First-principles data

| Crystal | Symmetry | System | Functional | Volume [Å³/atom] | experimental value |
|---|---|---|---|---|---|
| Ni4GeSi3 | Pm | +1.2% biaxial strain in the (010) plane | SevenNet-l3i5 (machine-learned potential) | 12.6 | - |
| sulfur | P3221, No. 154 | at 1.5 GPa | PET-OMat-S+D3(BJ) (machine-learned potential) | 20.9 | S (Fddd) at ambient pressure: volume 25.76 Å³/atom (298 K, diffraction) |
| Fe2PtPd3Ni2 | Amm2 | - | PET-OMat-S (machine-learned potential) | 13.6 | - |
| AuCoSn2 | P3m1 | +1% biaxial strain in the (0001) plane | GGA-PBEsol | 19.2 | - |